First-principles data

MACE-MPA-0 (machine-learned potential) run on face-centered cubic Pd finished: shear modulus (Hill average) = 46.28 GPa, Young's modulus (Hill average) = 125.1 GPa, elastic constant C11 = 170.7 GPa, elastic constant C12 = 125.5 GPa, elastic constant C44 = 74.48 GPa, Poisson's ratio (Hill average) = 0.352 [measured: shear modulus = 44.1 GPa (polycrystal, 293 K), Young's modulus = 117 GPa (99.5% purity), C11 = 227.1 GPa (cubic, single crystal), C12 = 176.1 GPa (0 K, low-temperature limit), C44 = 71.2 GPa (fcc, 0 K), Poisson's ratio = 0.39 (296 K, annealed)]